Computed values

| Formula | Symmetry | System | Theory | Remark | Result | expt. |
|---|---|---|---|---|---|---|
| Mg2SnGeO6 | R3 | - | r²SCAN+rVV10 | doubtful: it includes the strain energy of another functional's geometry | formation energy -2.4 eV/atom | - |
| SnK5As3 | P21/c, no. 14 | biaxial ε_∥ = +1%, (001) plane | mBJ | doubtful | harmonic mean of the directional hole effective masses 1.240 m0 | - |
| Ba2MgMoO6 | Fm-3m | - | LDA | - | calculated smallest direct gap 2.165 eV | band gap = 2.7 eV (powder, diffuse reflectance) |
| A15 GaMo3 | Pm-3n, no. 223 | under 3 GPa | PBE | - | calculated VBM–CBM gap 0.0 eV | GaMo3 (A15, Pm-3n) at ambient pressure: band gap = 0 eV (a metal, no gap) |
| BiSb3SeTe5 | Cm | - | PBE+D3(BJ) | - | a-axis lattice constant 19.98 Å; unit-cell edge length b 4.256 Å; length of lattice vector c 7.371 Å; density ρ 6.894 g/cm³; mean distance to the closest neighbouring atom 3.011 Å; β (conventional cell) 97.13 ° | - |
| NaCl-type lutetium monoselenide | - | - | PET-OMat-S (machine-learned potential) | - | mean atomic volume 22 A^3/atom | volume = 21.67 Å³/atom (diffraction) |
| scheelite-type sodium lanthanum tungstate | I-4, no. 82 | uniaxial strain ∥ [001]: +1% | r²SCAN+rVV10 | - | harmonic mean of the directional hole effective masses 2.509 m0 | - |
| SiSn | Amm2 | - | r²SCAN+rVV10 | - | average DOS within approximately ±0.2 eV of the Fermi level 0.356 states/eV per atom | - |